Calculated properties

In experiments on PtSi (Pnma), a = 5.93 Å (oP8, on the paper's own axes) and the density is 12.4 g/cm³ (MnP type). According to PBE, orthorhombic PtSi [Pnma] has a lattice constant a of 5.661 Å, a cell length b of 3.635 Å, a c of 5.995 Å, a crystallographic density Dx of 12.02 g/cc, an average nearest-neighbor distance of 2.443 Å and a closest atom–atom distance of 2.443 Å.
In the lab, TiSi (Pnma) shows a density of 4.32 g/cm³ (X-ray). According to PBE, TiSi [Cmmm] has a lattice constant a of 3.645 Å, a cell length b of 4.231 Å, a c of 3.802 Å, a crystallographic density Dx of 4.302 g/cc, an average nearest-neighbor distance of 2.634 Å and a closest atom–atom distance of 2.634 Å.
According to r2SCAN, tetragonal HfTi2N3 [I4/mmm] has a lattice constant a of 3.076 Å and a c of 13.10 Å.
At the PBE level, Ge4Si [C2/m] shows a lattice constant a of 13.36 Å, a cell length b of 4.035 Å, a c of 9.874 Å, a crystallographic density Dx of 4.568 g/cc, an average nearest-neighbor distance of 2.445 Å and a β angle of the conventional unit cell of 119.5 °.
According to PBE+D3(BJ), monoclinic W2MoS3Se3 [Cm] has a lattice constant a of 15.45 Å, a cell length b of 3.219 Å, a c of 7.294 Å, a crystallographic density Dx of 7.891 g/cc, an average nearest-neighbor distance of 2.445 Å and a β angle of the conventional unit cell of 112.5 °.
At the PBE level, a (10-10) film of cadmium telluride (about 12 Å thick) shows a lattice constant a of 4.682 Å, a cell length b of 7.677 Å, an average nearest-neighbor distance of 2.817 Å and a distance between the outermost atomic planes of 9.975 Å.
In the lab, Mo (Im-3m) shows a = 3.147 Å (body-centred cubic) and a density of 10.2 g/cm³ (cubic). According to LDA, Mo [Im-3m] has a lattice constant a of 3.106 Å, a crystallographic density Dx of 10.63 g/cc, an average nearest-neighbor distance of 2.690 Å and an average distance d_avg from Mo to the 8 nearest atoms of 2.690 Å.
At the PBEsol level, the point defect O_C in hexagonal CrMoCN [P-6m2] (1 in 8) shows a lattice constant a of 2.766 Å, a c of 10.85 Å, a mean dopant–neighbour distance over the 6 closest atoms of 2.123 Å and a change in cell volume per atom of -0.030 %.
At the PBE level, tetragonal ZrTaC2 [P4/mmm] (under -1.6% of biaxial strain in the (001) plane) shows a lattice constant a of 3.193 Å and a c of 4.597 Å.
According to PBE+D3(BJ), the point defect P_Se (next to 1 Pt and 2 Sn) in monoclinic SnPtS2Se2 [Pm] (1 in 8) has a lattice constant a of 5.124 Å, a cell length b of 3.739 Å, a c of 6.448 Å, a mean dopant–neighbour distance over the 3 closest atoms of 2.514 Å and a change in cell volume per atom of -3.533 %.
At the LDA level, Co substituting for Ni (7-fold site) in Fe3Ni3Se8 [P-1] (1 in 6) shows a lattice constant a of 3.512 Å, a cell length b of 6.021 Å, a c of 10.62 Å, a mean dopant–neighbour distance over the 7 closest atoms of 2.401 Å and a change in cell volume per atom of -0.353 %.
According to PBEsol, rhombohedral Ta2V3Mn [R-3m] has a lattice constant a of 4.972 Å and a c of 11.89 Å.
At the PBEsol level, Sn substituting for Sb in In3PAsSb [Imm2] (1 in 5) shows a lattice constant a of 4.324 Å, a cell length b of 4.301 Å, a c of 18.90 Å, a mean dopant–neighbour distance over the 4 closest atoms of 2.760 Å and a change in cell volume per atom of -0.034 %.
According to PBE, rhombohedral AlBN2 [R3m] has a lattice constant a of 2.861 Å, a c of 28.09 Å, a crystallographic density Dx of 3.292 g/cc, an average nearest-neighbor distance of 1.661 Å and a closest atom–atom distance of 1.524 Å.
At the PBEsol level, the point defect Bi_Hf (site 2 of 2) in tetragonal ordered HfGe0.5Si0.5O4 [I-4] (1 in 4) shows a lattice constant a of 4.820 Å, a c of 10.62 Å, a mean dopant–neighbour distance over the 8 closest atoms of 2.304 Å and a change in cell volume per atom of 3.886 %.
Measurements on H2MgO2 (P-3m1) find a = 3.12, c = 4.73 Å (CdI2 type (C6)). According to r²SCAN+rVV10, brucite H2MgO2 has a lattice constant a of 3.134 Å and a c of 4.611 Å.